Calculated properties

| formula | symmetry | case | functional | theoretical E<sub>gap</sub> [eV] | experiment |
|---|---|---|---|---|---|
| RuCo3Al4 | P4/mmm | - | PBE | 0.00 | - |
| silver tetrachloroaluminate (AgAlCl<sub>4</sub>) | C2/m | 2D form, layer count 3 | LDA | 2.69 | - |
| cubic nickel diphosphide | Pa-3 | (001) surface plane, 8.1 Å thick film | PBEsol | 0.00 | bulk NiP2 (C2/c): optical gap = 0.73 eV (300 K, direct) |
| Al<sub>2</sub>AsInP<sub>2</sub> | Imm2 | (100) surface plane, 4.0 Å thick film | PBE0@PBE | 3.44 | - |
| ordered MnSe<sub>0.5</sub>Te<sub>0.5</sub> | P4mm | 2D form, 1-layer | LDA | 0.00 | MnSe0.5Te0.5 (alloy, P63mc): band gap = 2.7 eV (film, UV-visible optical transmission) |
| PtSn<sub>4</sub> | Ccce | (001) surface plane, 13.1 Å thick film | LDA (VWN) | 0.00 | bulk PtSn4 (orthorhombic PtSn4 type, Ccce): band gap = 0 eV (metallic, no gap) |
| I<sub>6</sub>LiNaO<sub>16</sub> | P-4 | - | PBE0 | 5.04 | - |
| AlSb | F-43m | (110) surface, 13.1 Å film | GLLB-SC | 1.29 | bulk AlSb (zincblende, F-43m): band gap = 1.6 eV (0 K) |
| tantalum(V) nitride (Ta<sub>3</sub>N<sub>5</sub>) | Cmcm | - | PBE0@PBE | 3.03 | - |
| ordered Ge<sub>0.8</sub>Si<sub>0.2</sub> | C2/m | - | HSE06@PBE | 0.92 | Ge0.8Si0.2 (alloy, Fd-3m): band gap = 0.86 eV (single crystal) |
| AlGa<sub>2</sub>N<sub>3</sub> | P3m1 | - | HSE06@PBE | 3.63 | AlGa2N3 (alloy, P63mc): band gap = 4.09 eV (film, photoluminescence peak) |
| Al<sub>3</sub>As<sub>4</sub>In<sub>3</sub>P<sub>2</sub> | C222 | - | PBE | 0.79 | - |
| rubidium auride (RbAu) | Pm-3m | - | GW (G₀W₀@PBE) | 1.59 | - |
| wurtzite magnesium telluride | P6<sub>3</sub>mc | - | HSE06@PBE | 3.29 | band gap = 3.49 eV (β, wurtzite, direct) |
| tetragonal tungsten disilicide | I4/mmm | (001) surface plane, 3.9 Å thick film | optB88-vdW | 0.00 | WSi2 (hexagonal, P6222): band gap = 0.4 eV (film, thermal gap from intrinsic region above 800 K, metastable phase, sheet resistivity vs temperature) |
| CaRh2O4 | Fd-3m | - | r2SCAN | 1.54 | - |
| Cs2SnI6 | Fm-3m | (111) surface, 20.9 Å film | HSE06@PBE | 1.12 | - |
| NiPtSi<sub>2</sub> | P4mm | - | WC | 0.00 | - |
| cotunnite-type barium hydride | - | (010) surface plane, 10.3 Å thick film | PBE0 | 4.03 | - |
| brookite titanium dioxide | Pbca | (010) surface plane, 9.3 Å thick film | PBE | 2.66 | bulk TiO2 (brookite, Pbca): band gap = 3.2 eV (approximate) |
| α-copper indium diselenide | - | (110) surface plane, 8.3 Å thick film | HSEsol | 1.43 | bulk CuInSe2 (chalcopyrite, I-42d): band gap = 1.01 eV (quoted experimental gap-composition relation) |
| NbSi<sub>8</sub>Ti<sub>4</sub>Zr<sub>3</sub> | Pmm2 | - | PBE | 0.00 | - |
| GeIrPtSi | Pmn2<sub>1</sub> | (100) surface plane, 10.8 Å thick film | LDA | 0.00 | - |
| Fe<sub>3</sub>Mn | P4/mmm | - | PBE | 0.00 | - |